First-principles data

Compound  Symmetry  Case  Functional  Remark  Result  lab value
Ir1 Ru1 S6 Sr1  No. 149  -  GGA-PBEsol  -  crystal density 5.502 g/cc; average nearest-neighbour interatomic distance 2.414 Å; a-axis length 6.533 Å; lattice constant c 4.680 Å; average distance from the S site to its 2 nearest neighbors 2.365 Å  -
Sn5S4Se  I4/mmm  -  HISS  doubtful: the k-points may have missed a band edge, or a crossing of bands  calculated E_gap 0.1 eV  SnS0.8Se0.2 (alloy, orthorhombic, Pnma): smallest direct gap = 1.2 eV (film, UV-Vis transmission)
w-boron nitride  No. 186  +1.2% uniaxial strain along [11-20]  GFN1-xTB (tight binding)  -  E_strained − E_unstrained 2.253 meV atom⁻¹; uniaxial tensile stress (negative in compression) 10.09 GPa  -
Ti6InSi  P-6m2  -  LDA  -  V/N 16 Å³ per atom  -
Al2 Ru1 Ti1  No. 216  +2.4% biaxial strain in the (001) plane, other dimensions held  PBE0  -  calculated E_gap 1.4 eV  -
As2 B2 Ga1 N1  No. 156  -  GGA-PBEsol  -  lowest optical phonon frequency at Γ (imaginary shown as negative) 104.0 cm-1  -
Br2 Cs5 F2 H1  No. 12  -  r²SCAN  -  electron effective mass 0.76 m_e  -
Ge1 Ni2 Sc2  No. 71  +2% biaxial strain in the (010) plane  r²SCAN  -  maximum first-shell bond length around nickel 2.833 Å; strain perpendicular to the (010) plane -1.346 %  -
Mo2 S2 Se1 Te1  No. 8  -  HSE06+D3(BJ)  doubtful  electron effective mass 0.49 m_e  -
zinc-blende SiGe  -  at 4.5 GPa  r²SCAN  -  a-axis length 5.456 Å; crystal density 4.119 g/cc; average nearest-neighbour interatomic distance 2.363 Å; shortest Ge nearest-neighbour distance 2.363 Å; maximum first-shell bond length around germanium 2.363 Å; relative volume variation -4.657 %  -
N6 Sc5 Y1  No. 10  -  HSE  -  calculated E_gap 0.9 eV  -
HfZr3Ag2  P4mm  -  r2SCAN+SOC  -  V/N 21 Å³ per atom  -